Computed values

PBE+D2 predicts that Sb3B5N8 [P3m1, No. 156] has an average DOS within approximately ±0.4 eV of the Fermi level of 0.076 states/eV per atom.

GFN1-xTB (tight binding) predicts that Al5PAs4 [R3m, No. 160] ((0001)-plane biaxial strain: +1%) has a strain energy Es of 1.784 meV atom⁻¹ and an average in-plane stress (σxx + σyy)/2 (tensile > 0) of 1.299 GPa.

r2SCAN predicts that WMo2N3 [P63/mmc] has an average DOS within approximately ±0.4 eV of the Fermi level of 0.455 states/eV per atom and a relative energy vs. P-6m2 ordering of -2.648 meV atom⁻¹.

mBJ predicts that K3FeF6 [Fm-3m] (remark: doubtful) has a reciprocal of the direction-averaged inverse hole effective mass of 3.810 m_e.

LDA gives GeSi3 [P3m1, No. 156] ((10-10)-plane biaxial strain: -1%) a cell length c of 6.286 angstrom, a crystallographic density Dx of 3.259 g cm⁻³, an average distance from each atom to its closest neighbor of 2.341 angstrom, a shortest Ge–X distance (X in the first shell) of 2.354 angstrom, a longest Ge bond length in the first coordination shell of 2.377 angstrom and a strain component in the direction normal to (10-10) of 0.510 %.

PBE0 gives InGaAlAs3 [Pmm2, No. 25] (ε_[001] = -0.75%, uniaxial) a calculated direct gap Eg,dir of 2.031 eV.

GW (G0W0 from PBE) gives LaBiGa2O6 [R3] a calculated band gap Eg of 4.33 eV.

In the lab, Ni3Si2 (Cmc21) shows a formation enthalpy of -232.3 kJ/mol (298 K). PBEsol predicts that Ni3Si2 [P-6m2, No. 187] has a formation enthalpy of -0.53 eV per atom.

LDA gives ilmenite-type MnSnO3 [R-3] (+1.5% uniaxial strain along [1-100]) a magnetic moment per atom of 0.00 Bohr magnetons per atom.

PBEsol gives GaB4N5 [R3m, No. 160] ((10-10)-plane biaxial strain: -1%) a V/N of 6.8 Å³ per atom.

When Fe (Im-3m) is measured, the volume is 11.73 Å³/atom (diffraction). SevenNet-l3i5 (machine-learned potential) predicts that Fe [Im-3m, No. 229] (relaxed from bcc) has a V/N of 11.5 Å³ per atom.

PBE gives Ni3PtSi4 [Pm] (+6.75% shear strain between [100] and [010]) a calculated band gap Eg of 0.00 eV.

LDA predicts that CsCl-type GdCd [Pm-3m, No. 221] has a magnetic moment per atom of 3.69 Bohr magnetons per atom.

PBE+D3(BJ) predicts that 2H-WSe2 ((0001)-plane biaxial strain: -1.5%) has a frequency of the lowest Γ-point optical mode (negative values denote imaginary frequencies) of 28.01 cm^-1.

PBEsol predicts that NaLi2H3 [P-3m1, No. 164] (ε_[11-20] = +1%, uniaxial) has an a-axis lattice constant of 3.030 angstrom, a cell length c of 7.422 angstrom, a crystallographic density Dx of 1.116 g cm⁻³, an average distance from each atom to its closest neighbor of 2.104 angstrom, a shortest Li–X distance (X in the first shell) of 2.067 angstrom and a longest Li bond length in the first coordination shell of 2.093 angstrom.

PBEsol predicts that IrMn [P4/mmm, No. 123] has an average DOS within approximately ±0.2 eV of the Fermi level of 0.970 states/eV per atom, a mean Fermi velocity ⟨vF⟩ of 4.908 10⁵ m/s and a DOS spin polarization near EF of 11.94 %.